{"compound": "ordered Ba₀.₇₅Ca₀.₂₅H₂", "space_group": "Pm3̄m", "method": "PET-MAD-S 1.6+D3(BJ) (machine-learned potential)", "G_H [GPa]": 26.96, "VRH-averaged elastic modulus E [GPa]": 62.39, "elastic stiffness coefficient c11 [GPa]": 59.92, "elastic stiffness coefficient c12 [GPa]": 15.53, "elastic stiffness coefficient c44 [GPa]": 30.71, "isotropic Poisson ratio (VRH)": 0.157}
{"compound": "Sr₂CuTeO₆", "space_group": "Fm3̄m", "method": "PBE", "G_H [GPa]": 46.29, "VRH-averaged elastic modulus E [GPa]": 123.0, "isotropic Poisson ratio (VRH)": 0.328, "longitudinal sound velocity v_l (polycrystalline) [km s⁻¹]": 5.615, "transverse sound velocity v_t of the polycrystalline aggregate [km s⁻¹]": 2.838, "elastic Debye temperature θ_D [K]": 399.2, "measured": "Sr2CuTeO6 (I4/m): Debye temperature 381 K (polycrystal, calorimetric, T^3 term of the heat capacity below 10 K)"}
{"compound": "rock-salt NbC", "space_group": "Fm3̄m", "method": "PET-OMAD-S (machine-learned potential)", "G_H [GPa]": 133.9, "VRH-averaged elastic modulus E [GPa]": 343.7, "elastic stiffness coefficient c11 [GPa]": 535.1, "elastic stiffness coefficient c12 [GPa]": 129.5, "elastic stiffness coefficient c44 [GPa]": 100.8, "measured": "shear modulus 198 GPa (room-temperature experiment of Brown et al. 1966), Young's modulus 580 GPa, C11 620 GPa (rock salt, single crystal), C12 200 GPa (rock salt, single crystal), C44 150 GPa (rock salt, single crystal)"}
{"compound": "Nb₂TaMoP₄", "space_group": "P6̄m2", "method": "MACE-MPA-0 (machine-learned potential)", "G_H [GPa]": 124.8, "VRH-averaged elastic modulus E [GPa]": 312.2, "elastic stiffness coefficient c11 [GPa]": 327.1, "elastic stiffness coefficient c12 [GPa]": 127.3, "elastic stiffness coefficient c13 [GPa]": 140.0, "elastic stiffness coefficient c33 [GPa]": 424.0}
{"compound": "CoNi₂Cu₂", "space_group": "R3̄m", "method": "EAM (force field)", "G_H [GPa]": 69.06, "VRH-averaged elastic modulus E [GPa]": 178.9, "elastic stiffness coefficient c11 [GPa]": 266.8, "elastic stiffness coefficient c12 [GPa]": 101.4, "elastic stiffness coefficient c13 [GPa]": 76.06, "elastic stiffness coefficient c33 [GPa]": 272.1}
{"compound": "Mg₃Ni₃As₄", "space_group": "P4̄3m", "method": "MACE-MPA-0 (machine-learned potential)", "G_H [GPa]": 21.37, "VRH-averaged elastic modulus E [GPa]": 59.03, "elastic stiffness coefficient c11 [GPa]": 107.8, "elastic stiffness coefficient c12 [GPa]": 70.57, "elastic stiffness coefficient c44 [GPa]": 23.45}
{"compound": "ordered InAs₀.₇₅Sb₀.₂₅", "space_group": "Pc", "method": "PET-OMat-S (machine-learned potential)", "G_H [GPa]": 23.09, "VRH-averaged elastic modulus E [GPa]": 59.01, "maximum zone-centre phonon frequency ω_max of the modelled cell [cm^-1]": 205.6, "energy relative to the ordered I4̄2m structure [meV atom⁻¹]": 1.173}
{"compound": "BaCaZn2Ge2", "space_group": "P-6m2", "method": "MACE-MPA-0 (machine-learned potential)", "G_H [GPa]": 25.58, "VRH-averaged elastic modulus E [GPa]": 64.31, "elastic stiffness coefficient c11 [GPa]": 99.28, "elastic stiffness coefficient c12 [GPa]": 31.03, "elastic stiffness coefficient c13 [GPa]": 28.00, "elastic stiffness coefficient c33 [GPa]": 48.97}
{"compound": "Cd₂AsBr", "space_group": "P3m1", "system": "fixed Cd₂AsI cell", "method": "PET-OMAD-S+D3(BJ) (machine-learned potential)", "G_H [GPa]": 8.06, "VRH-averaged elastic modulus E [GPa]": 21.23, "elastic stiffness coefficient c11 [GPa]": 61.82, "elastic stiffness coefficient c12 [GPa]": 35.20, "elastic stiffness coefficient c13 [GPa]": 7.08, "elastic stiffness coefficient c33 [GPa]": 13.11}
{"compound": "ordered CdS₀.₇₅Se₀.₂₅", "space_group": "P3m1", "method": "Stillinger-Weber (force field)", "G_H [GPa]": 38.64, "VRH-averaged elastic modulus E [GPa]": 95.19, "elastic stiffness coefficient c11 [GPa]": 112.7, "elastic stiffness coefficient c12 [GPa]": 34.52, "elastic stiffness coefficient c13 [GPa]": 30.11, "elastic stiffness coefficient c33 [GPa]": 117.2}
{"compound": "Cd₃S₂Se", "space_group": "I4̄m2", "method": "Stillinger-Weber (force field)", "G_H [GPa]": 37.69, "VRH-averaged elastic modulus E [GPa]": 93.06, "elastic stiffness coefficient c11 [GPa]": 111.3, "elastic stiffness coefficient c12 [GPa]": 26.46, "elastic stiffness coefficient c13 [GPa]": 37.52, "elastic stiffness coefficient c33 [GPa]": 100.4}
{"compound": "Cu2InAlO4", "space_group": "P-3m1", "method": "PBEsol", "G_H [GPa]": 47.97, "VRH-averaged elastic modulus E [GPa]": 130.2, "elastic stiffness coefficient c11 [GPa]": 199.3, "elastic stiffness coefficient c12 [GPa]": 85.74, "elastic stiffness coefficient c44 [GPa]": 24.11}